ScGaN2 (R-3m)
functional: DFT-HSE06
calculated smallest valence-to-conduction band gap at the same k-point: 4.277 eV

CrTaS2Se2 (P3m1)
functional: r2SCAN+rVV10
density of states N(E) averaged over approximately EF ± 0.2 eV: 0.478 states/eV per atom

SnGe5N8 (F-43m)
functional: PET-OMat-S (machine-learned potential)
formation energy from the elements: 0.06 eV/atom

cesium silver antimony chloride double perovskite (Fm-3m), +2% isotropic strain within the (110) plane
functional: DFT-r2SCAN
directionally averaged hole effective mass (harmonic mean): 0.409 m_e
strain-induced change in total energy: 2.816 meV per atom
mean biaxial stress (tension positive): 0.800 GPa

TiFe3Co2 (Cmmm), -1% biaxial strain in the (010) plane
functional: DFT-PBE
remark: doubtful
magnetic moment: 1.51 μB/atom

MgPtO2 (R-3m), +3% [11-20] uniaxial strain
functional: DFT-PBE
density of states N(E) averaged over approximately EF ± 0.2 eV: 0.845 states/eV per atom
mean carrier speed at the Fermi energy: 2.470 10⁵ m/s
strain-induced change in total energy: 3.131 meV per atom
applied uniaxial stress (σ > 0 for tension): 2.897 GPa

Ca2Ir2O5 (Pbam), in the unit cell of Ca2Co2O5
functional: DFT-r2SCAN
mean distance to the closest neighbouring atom: 2.016 Å
mean Ir-site bond distance (CN = 5): 2.003 Å

MgZn5O6 (P3m1), +1% isotropic strain within the (0001) plane
functional: rigid-ion Morse (force field)
strain-induced change in total energy: 1.203 meV per atom
mean biaxial stress (tension positive): 1.611 GPa

PI3 (phosphorus triiodide) (R-3)
functional: DFT-HSE06
calculated smallest valence-to-conduction band gap at the same k-point: 2.858 eV

WMoTe4, sheet, biaxially strained in plane by +1.2%
functional: DFT-PBEsol
electron effective mass: 0.40 m_e

Y6ScInN8 (C2/m), +4.5% strain along the [100] axis, no transverse cell relaxation
functional: DFT-r2SCAN
directionally averaged hole effective mass (harmonic mean): 0.527 m_e
applied uniaxial stress (σ > 0 for tension): 14.79 GPa

Cu2CoAl (P-3m1), +1.5% [0001] uniaxial strain
functional: DFT-PBEsol
calculated energy gap: 0.00 eV

Nb4AsP3 (C2), +0.8% biaxial strain in the (001) plane
functional: DFT-r2SCAN
density of states N(E) averaged over approximately EF ± 0.2 eV: 0.118 states/eV per atom
strain-induced change in total energy: 2.515 meV per atom
mean biaxial stress (tension positive): 3.279 GPa

ZrSe2 (P42/nmc)
functional: DFT-HSE06
calculated smallest valence-to-conduction band gap at the same k-point: 1.257 eV
lab value: ZrSe2 (P-3m1): smallest direct gap 1.61 eV

LaYSc2O6 (R3)
functional: DFT-HSE06
calculated smallest valence-to-conduction band gap at the same k-point: 5.884 eV

antifluorite potassium hexabromorhenate, +1% isotropic strain within the (111) plane
functional: optB86b-vdW
remark: not the ground state
highest spin moment of any atom: 2.349 μB